First-principles data

Sc$_{2}$ZnS (Cmcm, #63) / the RPA on formation and cohesion (on r2SCAN's orbitals) / cohesive energy E$_{coh}$ from ACFDT-RPA: 4.11 eV atom⁻¹ / ΔE$_{f}$^RPA: -1.18 eV atom⁻¹
rocksalt NaF / the RPA on formation and cohesion (on r2SCAN's orbitals) / cohesive energy E$_{coh}$ from ACFDT-RPA: 3.83 eV atom⁻¹ / ΔE$_{f}$^RPA: -2.96 eV atom⁻¹; vs observed: cohesive energy 182 kcal/mol, formation enthalpy -576.5 kJ/mol, or -2.988 eV/atom (rocksalt, 298 K)
ReTc$_{3}$ (P6$_{3}$/mmc, #194) / the RPA on formation and cohesion (on r2SCAN's orbitals) / cohesive energy E$_{coh}$ from ACFDT-RPA: 7.18 eV atom⁻¹ / ΔE$_{f}$^RPA: -0.011 eV atom⁻¹
MgZrO$_{3}$ (R3c, #161) / the RPA on formation and cohesion (on r2SCAN's orbitals) / cohesive energy E$_{coh}$ from ACFDT-RPA: 6.32 eV atom⁻¹
ilmenite-type MnSnO3 (R-3) / the RPA on formation and cohesion (on r2SCAN's orbitals) / cohesive energy E$_{coh}$ from ACFDT-RPA: 4.60 eV atom⁻¹
LiBeAs (P4/nmm) / the RPA on formation and cohesion (on r2SCAN's orbitals) / cohesive energy E$_{coh}$ from ACFDT-RPA: 3.07 eV atom⁻¹ / ΔE$_{f}$^RPA: -0.585 eV atom⁻¹
Ti$_{6}$CN$_{2}$ (P4$_{2}$/mnm, #136) / the RPA on formation and cohesion (on r2SCAN's orbitals) / cohesive energy E$_{coh}$ from ACFDT-RPA: 6.03 eV atom⁻¹
Sc$_{3}$Ge$_{2}$S (Immm, #71) / the RPA on formation and cohesion (on r2SCAN's orbitals) / cohesive energy E$_{coh}$ from ACFDT-RPA: 4.88 eV atom⁻¹ / ΔE$_{f}$^RPA: -1.16 eV atom⁻¹
CaCu$_{4}$Sn (F$\bar{4}$3m, #216) / the RPA on formation and cohesion (on r2SCAN's orbitals) / cohesive energy E$_{coh}$ from ACFDT-RPA: 3.23 eV atom⁻¹
tetragonal Ni$_{3}$P / the RPA on formation and cohesion (on r2SCAN's orbitals) / cohesive energy E$_{coh}$ from ACFDT-RPA: 4.39 eV atom⁻¹ / ΔE$_{f}$^RPA: -0.36 eV atom⁻¹; vs observed: formation enthalpy -192 kJ/mol (give or take 0.021, interpolated from the trend with composition, by direct drop calorimetry)
Na$_{2}$SnF$_{6}$ (P4$_{2}$/mnm, #136) / the RPA on formation and cohesion (on r2SCAN's orbitals) / cohesive energy E$_{coh}$ from ACFDT-RPA: 3.97 eV atom⁻¹
ZrTiB$_{4}$ (P6/mmm, #191) / the RPA on formation and cohesion (on r2SCAN's orbitals) / cohesive energy E$_{coh}$ from ACFDT-RPA: 6.52 eV atom⁻¹